Simulation summary

Compound & Space group & System & Method & Remark & Result & experiment \\
\hline
SrCaCu$_{2}$Sb$_{2}$ & P-3m1, #164 & - & PET-OMat-S (machine-learned potential) & - & G$_{VRH}$ 32.51 GPa; Hill Young's modulus E$_{H}$ 79.94 GPa; stiffness matrix element C11 121.4 GPa; stiffness matrix element C12 35.65 GPa; stiffness matrix element C13 26.51 GPa; stiffness matrix element C33 56.56 GPa & - \\
CdHgZn$_{3}$Te$_{5}$ & Cc, #9 & - & Stillinger-Weber (force field) & - & G$_{VRH}$ 18.78 GPa; Hill Young's modulus E$_{H}$ 49.88 GPa; frequency of the highest optical mode at Γ in the computed cell 269.6 cm^-1; total energy with respect to the Cm configuration with 33% unlike-atom pairs -0.044 meV per atom; ν (Hill average) 0.328; polycrystalline P-wave velocity 3.425 km s⁻¹ & - \\
zinc-blende gallium nitride & - & - & GGA-PBE & - & G$_{VRH}$ 103.3 GPa; Hill Young's modulus E$_{H}$ 257.8 GPa; stiffness matrix element C11 252.5 GPa; stiffness matrix element C12 129.8 GPa; stiffness matrix element C44 146.3 GPa & C11 285 GPa (4.7 K, picosecond acoustics); GaN (F-43m): Young's modulus 293 GPa (film, Berkovich nanoindentation), C12 149 GPa (film, 515 nm, 295 K, surface Brillouin scattering), C44 157.7 GPa (film, 515 nm, 295 K, surface Brillouin scattering); GaN (P63mc): shear modulus 123 GPa (isotropic average of measured elastic constants) \\
WSn$_{2}$ & P6$_{4}$22, #181 & - & r²SCAN & - & G$_{VRH}$ 77.49 GPa; Hill Young's modulus E$_{H}$ 197.6 GPa; stiffness matrix element C11 246.7 GPa; stiffness matrix element C12 76.18 GPa; stiffness matrix element C13 101.1 GPa & - \\
CdZn$_{2}$O$_{3}$ & P3m1, #156 & - & PET-OMAD-S (machine-learned potential) & - & G$_{VRH}$ 29.18 GPa; Hill Young's modulus E$_{H}$ 81.18 GPa; stiffness matrix element C11 165.3 GPa; stiffness matrix element C12 96.59 GPa; stiffness matrix element C13 94.99 GPa; stiffness matrix element C33 222.2 GPa & - \\
L12 trinickel silicide & - & - & CHGNet 0.3.0 (machine-learned potential) & - & G$_{VRH}$ 45.66 GPa; Hill Young's modulus E$_{H}$ 128.0 GPa; stiffness matrix element C11 257.8 GPa; stiffness matrix element C12 196.4 GPa; stiffness matrix element C44 59.57 GPa; ν (Hill average) 0.402 & Young's modulus 139.3 GPa \\
Sc$_{4}$YN$_{5}$ & R-3m, #166 & - & MACE-MPA-0 (machine-learned potential) & - & G$_{VRH}$ 150.1 GPa; Hill Young's modulus E$_{H}$ 352.9 GPa; stiffness matrix element C11 380.1 GPa; stiffness matrix element C12 82.66 GPa; stiffness matrix element C13 75.34 GPa; stiffness matrix element C33 404.9 GPa & - \\
beta-sodium thioantimonate & - & - & LDA & - & G$_{VRH}$ 11.48 GPa; Hill Young's modulus E$_{H}$ 30.59 GPa; stiffness matrix element C11 53.92 GPa; stiffness matrix element C12 18.45 GPa; stiffness matrix element C44 8.52 GPa & - \\
Al4GaN5 & R-3m & - & PET-MAD-S 1.6 (machine-learned potential) & - & G$_{VRH}$ 189.1 GPa; Hill Young's modulus E$_{H}$ 450.2 GPa; stiffness matrix element C11 555.7 GPa; stiffness matrix element C12 112.3 GPa; stiffness matrix element C13 57.34 GPa; stiffness matrix element C33 615.7 GPa & - \\
In$_{2}$GaAlO$_{6}$ & P-6m2, #187 & - & GGA-PBEsol & - & G$_{VRH}$ 83.25 GPa; Hill Young's modulus E$_{H}$ 218.2 GPa; stiffness matrix element C11 289.1 GPa; stiffness matrix element C12 152.5 GPa; stiffness matrix element C13 136.0 GPa & - \\
Ga3YN4 & P-43m & - & PET-MAD-S 1.6 (machine-learned potential) & - & G$_{VRH}$ 64.90 GPa; Hill Young's modulus E$_{H}$ 171.3 GPa; stiffness matrix element C11 214.5 GPa; stiffness matrix element C12 130.9 GPa; stiffness matrix element C44 87.13 GPa; ν (Hill average) 0.320 & - \\
Fe$_{2}$PtCo & I4/mmm, #139 & - & EAM (force field) & - & G$_{VRH}$ 42.96 GPa; Hill Young's modulus E$_{H}$ 119.2 GPa; stiffness matrix element C11 192.4 GPa; stiffness matrix element C12 165.4 GPa; stiffness matrix element C13 167.0 GPa; stiffness matrix element C33 199.6 GPa & - \\
Ga$_{6}$AlP$_{3}$As$_{4}$ & R3m, #160 & - & GFN1-xTB (tight binding) & - & G$_{VRH}$ 33.45 GPa; Hill Young's modulus E$_{H}$ 85.18 GPa; stiffness matrix element C11 113.3 GPa; stiffness matrix element C12 40.86 GPa; stiffness matrix element C13 33.97 GPa; stiffness matrix element C33 119.5 GPa & - \\
YLuH$_{6}$O$_{6}$ & P-6, #174 & - & MACE-MPA-0 (machine-learned potential) & doubtful: the cell is unstable against strain in DFT & G$_{VRH}$ 23.84 GPa; Hill Young's modulus E$_{H}$ 64.57 GPa; stiffness matrix element C11 89.72 GPa; stiffness matrix element C12 45.71 GPa; stiffness matrix element C13 68.17 GPa; stiffness matrix element C33 175.5 GPa & - \\
gold(I) chloride & P4$_{2}$/ncm, #138 & - & LDA & - & G$_{VRH}$ 8.38 GPa; Hill Young's modulus E$_{H}$ 22.48 GPa; stiffness matrix element C11 39.15 GPa; stiffness matrix element C12 33.00 GPa; stiffness matrix element C13 17.08 GPa & - \\
WMo$_{3}$Co$_{4}$ & P-6m2, #187 & - & MACE-MPA-0 (machine-learned potential) & - & G$_{VRH}$ 50.82 GPa; Hill Young's modulus E$_{H}$ 142.6 GPa; stiffness matrix element C11 329.3 GPa; stiffness matrix element C12 261.8 GPa; stiffness matrix element C13 160.4 GPa; stiffness matrix element C33 380.1 GPa & - \\
6H-zinc sulfide & - & initial space group P63mc, form 2 & GGA-PBE & - & G$_{VRH}$ 33.14 GPa; Hill Young's modulus E$_{H}$ 85.97 GPa; stiffness matrix element C11 117.9 GPa; stiffness matrix element C12 53.10 GPa; stiffness matrix element C13 39.83 GPa & ZnS (F-43m): shear modulus 31.5 GPa (295 K, Voigt-Reuss-Hill average of measured elastic constants); ZnS (zincblende, F-43m): Young's modulus 75 GPa \\
akimotoite (magnesium metasilicate) & R-3, #148 & - & rigid-ion Morse (force field) & - & G$_{VRH}$ 76.77 GPa; Hill Young's modulus E$_{H}$ 202.9 GPa; stiffness matrix element C11 361.7 GPa; stiffness matrix element C12 154.0 GPa; stiffness matrix element C13 81.89 GPa; stiffness matrix element C33 353.9 GPa & shear modulus 132 GPa (akimotoite), C11 472 GPa (ilmenite, single crystal), C12 168 GPa (ilmenite, single crystal), C13 70 GPa (ilmenite structure, 298 K), C33 382 GPa (ilmenite structure, 298 K); MgSiO3 (phase not stated): Young's modulus 90 GPa (ceramic) \\
CaCdAsBr & P-6m2, #187 & - & MACE-MPA-0 (machine-learned potential) & - & G$_{VRH}$ 7.97 GPa; Hill Young's modulus E$_{H}$ 22.38 GPa; stiffness matrix element C11 55.26 GPa; stiffness matrix element C12 50.41 GPa; stiffness matrix element C13 13.55 GPa; stiffness matrix element C33 86.92 GPa & - \\
Pd$_{3}$Ni$_{3}$In$_{2}$Sb$_{2}$ & Pmm2, #25 & - & PET-OMat-S (machine-learned potential) & - & G$_{VRH}$ 27.53 GPa; Hill Young's modulus E$_{H}$ 76.50 GPa; ν (Hill average) 0.389; polycrystalline P-wave velocity 4.098 km s⁻¹; S-wave velocity of the polycrystalline material 1.744 km s⁻¹; Debye temperature from elastic constants 224.9 K & - \\
Ti$_{4}$HfCN$_{4}$ & R3m, #160 & - & PET-MAD-S 1.6 (machine-learned potential) & - & G$_{VRH}$ 164.0 GPa; Hill Young's modulus E$_{H}$ 403.2 GPa; stiffness matrix element C11 460.1 GPa; stiffness matrix element C12 140.7 GPa; stiffness matrix element C13 152.3 GPa; stiffness matrix element C33 424.0 GPa & - \\
cubic perovskite AgMgF$_{3}$ & - & - & PBE+D3(BJ) & - & G$_{VRH}$ 40.12 GPa; Hill Young's modulus E$_{H}$ 104.0 GPa; stiffness matrix element C11 152.9 GPa; stiffness matrix element C12 51.25 GPa; stiffness matrix element C44 34.24 GPa & - \\
SiGeAs$_{2}$O & P2$_{1}$, #4 & - & SevenNet-l3i5 (machine-learned potential) & doubtful: it relaxed to a cell whose proportions differ from the given one's by over 8% & G$_{VRH}$ 11.11 GPa; Hill Young's modulus E$_{H}$ 27.96 GPa; ν (Hill average) 0.258; polycrystalline P-wave velocity 2.851 km s⁻¹; S-wave velocity of the polycrystalline material 1.628 km s⁻¹; Debye temperature from elastic constants 194.9 K & - \\
PtNiCo$_{3}$ & P3m1, #156 & - & EAM (force field) & - & G$_{VRH}$ 32.15 GPa; Hill Young's modulus E$_{H}$ 91.05 GPa; stiffness matrix element C11 228.0 GPa; stiffness matrix element C12 190.8 GPa; stiffness matrix element C13 120.9 GPa; stiffness matrix element C33 310.7 GPa & - \\
Mg$_{2}$ZrGeO$_{6}$ & R3, #146 & - & MACE-MPA-0 (machine-learned potential) & - & G$_{VRH}$ 75.81 GPa; Hill Young's modulus E$_{H}$ 191.9 GPa; stiffness matrix element C11 284.0 GPa; stiffness matrix element C12 119.0 GPa; stiffness matrix element C13 67.31 GPa; stiffness matrix element C33 193.6 GPa & - \\
Ti$_{2}$SiGeO$_{8}$ & Imm2, #44 & - & rigid-ion Morse (force field) & - & G$_{VRH}$ 137.5 GPa; Hill Young's modulus E$_{H}$ 349.1 GPa; ν (Hill average) 0.270; polycrystalline P-wave velocity 9.692 km s⁻¹; S-wave velocity of the polycrystalline material 5.444 km s⁻¹; Debye temperature from elastic constants 846.3 K & - \\
wurtzite InSb & P63mc & - & GGA-PBE & - & G$_{VRH}$ 18.71 GPa; Hill Young's modulus E$_{H}$ 47.92 GPa; stiffness matrix element C11 63.17 GPa; stiffness matrix element C12 25.67 GPa; stiffness matrix element C13 18.86 GPa; stiffness matrix element C33 74.86 GPa & InSb (F-43m): shear modulus 22.1 GPa (isotropic average of measured elastic constants); InSb (zincblende, F-43m): Young's modulus 61.9 GPa (isotropic polycrystal average) \\
ScSi$_{3}$ & Pm-3m, #221 & - & GGA-PBE & - & G$_{VRH}$ 44.17 GPa; Hill Young's modulus E$_{H}$ 114.6 GPa; stiffness matrix element C11 133.2 GPa; stiffness matrix element C12 74.84 GPa; stiffness matrix element C44 58.35 GPa; ν (Hill average) 0.297 & - \\
Th$_{5}$Sn$_{3}$ & P6$_{3}$/mcm, #193 & - & GGA-PBEsol & - & G$_{VRH}$ 36.66 GPa; Hill Young's modulus E$_{H}$ 94.91 GPa; stiffness matrix element C11 142.9 GPa; stiffness matrix element C12 71.77 GPa; stiffness matrix element C13 35.16 GPa; stiffness matrix element C33 130.0 GPa & - \\
TiWAl$_{6}$ & P4/mmm, #123 & - & EAM (force field) & doubtful: it relaxed to a cell whose proportions differ from the given one's by over 8% & G$_{VRH}$ 25.17 GPa; Hill Young's modulus E$_{H}$ 68.55 GPa; stiffness matrix element C11 107.6 GPa; stiffness matrix element C12 75.20 GPa; stiffness matrix element C13 69.62 GPa; stiffness matrix element C33 100.1 GPa & - \\
Sr2PbTiO6 & Fm-3m & - & SevenNet-l3i5 (machine-learned potential) & - & G$_{VRH}$ 63.69 GPa; Hill Young's modulus E$_{H}$ 166.3 GPa; stiffness matrix element C11 245.0 GPa; stiffness matrix element C12 91.75 GPa; stiffness matrix element C44 56.29 GPa; ν (Hill average) 0.306 & - \\
YScInN$_{3}$ & Cmmm, #65 & - & PET-OMat-S+D3(BJ) (machine-learned potential) & - & G$_{VRH}$ 111.4 GPa; Hill Young's modulus E$_{H}$ 273.7 GPa; frequency of the highest optical mode at Γ in the computed cell 581.6 cm^-1; E − E(I4mm ordering) 7.149 meV per atom; ν (Hill average) 0.229; polycrystalline P-wave velocity 7.117 km s⁻¹ & - \\